According to PBEsol, Co3Mn2Si (P63/mmc) has a volumetric mass density of 7.89 g/cc, an E_compound − E_competing phases of 129 meV/atom and a density of states at the Fermi level of 0.88 per eV per atom. At the r2SCAN level, TiGe2 (Cmcm) shows a square root of the Fermi-surface average of v_F² of 4.54 10⁵ m/s, an a-axis plasma frequency of 3.37 eV, an ω_p (E ∥ b) of 1.92 eV and a Drude plasma frequency for E ∥ c of 3.43 eV. According to r2SCAN, AuAg2F (R3m) has a calculated bandgap of 0.00 eV. According to r2SCAN+rVV10, SnRb2As2(010) surface (Ibam) has an ionization potential (IP) of 2.93 eV. At the r2SCAN+rVV10 level, CdMgTeS (P3m1) shows a r2SCAN Boltzmann-transport lattice thermal conductivity κ_l along the best-conducting direction at 300 K of 7.94 W/(m·K). At the Boltzmann equation in r2SCAN level, NbCrBa2O6 (R-3m) (temperature: 300) shows a mean relative phonon linewidth at 300 K (r2SCAN) of 2.0 % and a ratio of coherence conductivity κ_c to total lattice thermal conductivity κ_L at 300 K (BTE with the r2SCAN functional) of 11.17 %. At the r2SCAN level, BeZn3Se4 (I-42m) shows a modulus of rigidity of 35 GPa and an elastic modulus of 90 GPa. At the r2SCAN level, NiFe3(113) surface (Cmmm) shows a vacuum work function of 4.61 eV. At the Boltzmann equation in r2SCAN+rVV10 level, Sn3RbAs3 (Pnma) shows a ratio of coherence conductivity κ_c to total lattice thermal conductivity κ_L at 300 K (BTE with the r2SCAN functional) of 5.53 %, a max-to-min anisotropy ratio of the phonon thermal conductivity at 300 K from r²SCAN BTE calculations of 7.89, a minimum principal component of κ_ph(300 K) from the BTE at the r²SCAN level of 0.44 W/(m·K), a mean relative spectral width of the phonon modes at 300 K from Boltzmann transport theory at the r²SCAN level of 1.12 % and a r²SCAN+rVV10 κ_l,avg at T = 300 K of 1.61 W/(m·K). According to r2SCAN, Hf3LiN4 (I4/mmm) has a volumetric mass density of 11.18 g/cc, an E_compound − E_competing phases of 13 meV/atom, a cohesion energy of 6.83 eV atom⁻¹ and a density of states at the Fermi level of 0.13 per eV per atom. At the r2SCAN level, Heusler Co2MnSi (Fm-3m) shows a maximum atomic magnetic moment μ_max of 3.08 μB, a spontaneous magnetization of 1.34 T, an absolute DOS spin polarization at E_F of 100 % and a FM stabilisation energy against the most favourable competing order of 182 meV per magnetic atom. Experiment gives it an ordered moment of 3.6 μB (L21, for Mn) and a saturation magnetisation of 1.256 T (L21). According to Boltzmann equation in r2SCAN+rVV10, 2H-MoSe2 (P63/mmc) (temperature: 300) has a direction-averaged lattice contribution to the thermal conductivity at 300 K from Boltzmann transport theory at the r2SCAN level of 33.78 W/(m·K), a κ_lat along the lowest-conductivity axis (T = 300 K, r2SCAN+rVV10) of 3.12 W/(m·K), a lattice thermal conductivity anisotropy κ_max/κ_min at 300 K (dispersion-corrected r2SCAN) of 15.73, a mean phonon Γ/ω (r2SCAN+vdW, 300 K) of 0.3 % and a ratio of coherence conductivity κ_c to total lattice thermal conductivity κ_L at 300 K (BTE with the r2SCAN functional) of 0.07 %. In the lab, MoSe2 (P63/mmc) shows a thermal conductivity of 35 W/(m K) (in the basal plane, 295 K, time-domain thermoreflectance). According to the Boltzmann equation for a metal (on r2SCAN's electron-phonon coupling, with PBEsol's spin-orbit correction), Ta2MoSeS5 (Cm) has an electron mean free path λ at 300 K (r2SCAN, with any SOC correction) of 1.1 nm, a resistivity due to phonon scattering at 300 K, calculated with the r2SCAN functional and any correction for spin-orbit interaction of 234.59 uOhm cm, a line resistivity at 8 nm linewidth and 300 K (square cross-section, r2SCAN with any spin-orbit coupling correction) of 168.0 uOhm cm, an electron transport relaxation time τ_tr at 300 K (Drude model, r2SCAN, incl. any SOC correction) of 3.1 fs, an electrical resistivity anisotropy ratio (max/min) of 96.74 and a phonon-limited electrical resistivity at 300 K in the lowest-resistivity direction of 156.49 uOhm cm. According to r2SCAN, IrZr(101) surface (Cmcm) has a vacuum work function of 3.89 eV. At the r2SCAN+rVV10 level, Cd5Te4S (I-4) shows a net spin moment of 0.00 Bohr magnetons per atom. According to r2SCAN+rVV10, ZnGa2GeN4 (Pmn21) has a formation energy of -0.56 eV atom⁻¹.